First-principles data

* Zn2HgS2Te (P3m1): DFT (PBEsol) Hill shear modulus 16.30 GPa, Young's modulus (Voigt–Reuss–Hill average) 44.71 GPa, C11 83.05 GPa, C12 40.88 GPa, C13 41.08 GPa, C33 115.7 GPa
* Hg₂Na₄SbAs (Amm2): PET-MAD-S 1.6 (machine-learned potential) (remark: without LO-TO splitting) top zone-centre optical mode 198 cm⁻¹
* Hg2SeS (P-4m2), -2.4% biaxial strain in the (100) plane: DFT (LDA) lowest zone-center optical phonon frequency (negative if imaginary) 17.77 cm⁻¹
* MgGeN₂ (R3m), at a pressure of 10 GPa: PET-OMAD-S (machine-learned potential) lowest zone-center optical phonon frequency (negative if imaginary) 133.6 cm⁻¹
* CrTi4NbN6 (P-3m1): PET-OMat-S (machine-learned potential) bulk modulus 254 GPa
* Ta₃Ge₅ (Pmmm): PET-OMat-S (machine-learned potential) Hill shear modulus 62.69 GPa, Young's modulus (Voigt–Reuss–Hill average) 163.3 GPa, νH 0.303, vL (polycrystal) 4.489 km s⁻¹, polycrystalline transverse sound velocity 2.388 km s⁻¹, ΘD (elastic) 308.3 K
* SnHfTe₄ (P4̄m2): LAK (remark: doubtful: it includes the strain energy of another functional's geometry) E_f -0.14 eV per atom
* NiPd₂CoGe₄ (Pm), -1.5% [001] uniaxial strain: DFT (LDA) lattice parameter a 5.505 Å, length of lattice vector b 3.434 Å, unit-cell edge length c 5.908 Å, crystal density 9.233 g/cm3, ⟨dNN⟩ 2.368 Å, minimum first-shell distance around Ni 2.389 Å
* PbSi₄C₃Ge₂ (P3m1): rSCAN (remark: doubtful: it includes the strain energy of another functional's geometry) E_f 0.15 eV per atom
* FeEu₃C₃ (P6₃/m): PBE+U E_f 0.19 eV per atom
* RuCo (Pm), +1.5% biaxial strain in the (001) plane: DFT (PBEsol) largest Ru–ligand distance in the first coordination shell 2.651 Å, out-of-plane strain ε⊥ for the (001) orientation -0.729 %
* ordered Ge₀.₅Si₀.₅O₂ (C222₁), uniaxial [001] strain of +2%, laterally clamped: DFT (r2SCAN) calculated band-gap energy 4.87 eV
* Mo₂Nb (P3̄m1), (0001) plane strained biaxially by +3.6%, remaining dimensions unchanged: DFT (PBEsol) lowest zone-center optical phonon frequency (negative if imaginary) 178.9 cm⁻¹
* 2H-Si₀.₅Ge₀.₅, (0001) plane strained biaxially by +3.6%, remaining dimensions unchanged: DFT (LDA) (remark: without LO-TO splitting) top zone-centre optical mode 391 cm⁻¹; vs lab value: Si0.5Ge0.5 (diamond-type random alloy, Fd-3m): highest zone-centre phonon 490 cm⁻¹ (film, 300 K, Raman scattering)
* ordered Si₃.₅Ge₁.₅C₂ (Imm2), -2.4% biaxial strain parallel to (001): DFT (PBEsol) largest C–ligand distance in the first coordination shell 1.927 Å, out-of-plane strain ε⊥ for the (001) orientation 2.247 %
* Ti₃C₂Si (P6₃/mmc), +0.5% [11̄00] uniaxial strain: DFT (PBEsol) average DOS within approximately ±0.4 eV of the Fermi level 0.303 states/eV per atom, elastic strain energy 0.289 meV per atom, applied uniaxial stress (σ > 0 for tension) 1.734 GPa